First-principles data

- Kr (Fm-3m), at p = 8 GPa: PET-OMat-S+D3(BJ) (machine-learned potential) average volume per atom 30.0 Å³/atom
- Ni2S3 (R-3): PBEsol average volume per atom 14.4 Å³/atom
- CuOCl (Pna2_1): LDA average volume per atom 16.0 Å³/atom
- Na3Mn2BiO6 (C2/m), at p = 15 GPa: CHGNet 0.3.0 (machine-learned potential) average volume per atom 11.0 Å³/atom
- B-Ta2O5 (C2/c), under uniaxial strain of -4.5% in the [100] direction: HSE06 average volume per atom 11.8 Å³/atom; vs expt.: unstrained Ta2O5 (Pmmm): volume = 12.73 Å³/atom (diffraction)
- rocksalt NaF (Fm-3m), -0.8% biaxial strain parallel to (001): PBEsol+D3(BJ) average volume per atom 11.8 Å³/atom; vs expt.: unstrained NaF (Fm-3m): volume = 12.49 Å³/atom (341 K, diffraction)
- Hf2Zr2Pt3Au (Fmm2): PET-MAD-S 1.6 (machine-learned potential) average volume per atom 19.2 Å³/atom
- rock-salt YTe (Fm-3m): PBEsol average volume per atom 28.1 Å³/atom; vs expt.: volume = 28.30 Å³/atom (diffraction)
- YTi4Mn5 (P4/mmm): PBEsol average volume per atom 14.0 Å³/atom
- Au2RuBr6 (R-3): r2SCAN+rVV10 average volume per atom 25.5 Å³/atom
- TlGaCl6 (C2): LDA average volume per atom 23.8 Å³/atom
- NaFeHfTe4 (Cm): SevenNet-0 (machine-learned potential) average volume per atom 28.0 Å³/atom